compound & space group & case & experimental value & method & remark & result \\
\hline
Y$_2$Sc$_2$InN$_5$ & R3m, #160 & (11$\bar{2}$0) biaxial strain, ε = -1.5% & - & AM05 & - & harmonic mean of the directional hole effective masses 0.416 mₑ; E(ε) − E(0) 7.176 meV per atom; mean in-plane stress σ$_∥$ (positive = tensile) -6.133 GPa \\
Ni$_3$Cu$_3$Sn$_2$ & R3m, #160 & - & - & PET-OMat-S (machine-learned potential) & - & elastic modulus C$_{11}$ 214.9 GPa; elastic modulus C$_{12}$ 114.3 GPa; elastic modulus C$_{13}$ 88.28 GPa; elastic modulus C$_{33}$ 232.7 GPa; elastic modulus C$_{44}$ 25.11 GPa \\
ZnB2CGe & Pmn21 & - & - & PET-OMat-S (machine-learned potential) & - & heat of formation 0.43 eV atom⁻¹ \\
HfZr2N3 & I4/mmm & - & - & r2SCAN & - & density of electronic states g(E) within roughly 0.2 eV on either side of the Fermi level 0.305 states/eV per atom \\
Sb2Te & P4/nmm & - & - & LDA & - & atomic volume 28.5 Å^3/atom \\
silver copper sulfide & Cmcm, #63 & (001) biaxial strain, ε = +3% & unstrained AgCuS (room-temperature orthorhombic (beta), Cmc21): band gap 0.9 eV (optical diffuse reflectance) & HSE06 & - & theoretical band gap 1.17 eV \\
Ca$_2$ZrTiO$_6$ & P4/mmm, #123 & - & - & r2SCAN & doubtful: it includes the strain energy of another functional's geometry & heat of formation -3.41 eV atom⁻¹ \\
ordered NbSe$_{0.5}$Te$_{1.5}$ & - & 2D sheet, uniaxially strained by +0.8% along a shortest lattice vector & - & LDA & - & work function φ 5.31 eV \\
Pd$_3$Zn$_3$Al$_2$ & Pmm2, #25 & at a pressure of 3 GPa & - & LDA & - & total DOS at the Fermi energy 0.290 states/eV per atom \\
TiVC$_2$ & Imma, #74 & - & - & r2SCAN & doubtful: it includes the strain energy of another functional's geometry & energy relative to the R$\bar{3}$m ordering 12.96 meV per atom \\
Ge2SeTe & P4/mmm & - & - & PET-MAD-S 1.6 (machine-learned potential) & without LO-TO splitting & top zone-centre optical mode 94 cm⁻¹ \\
Li$_5$As & R32, #155 & - & - & PBE & - & theoretical band gap 0.00 eV \\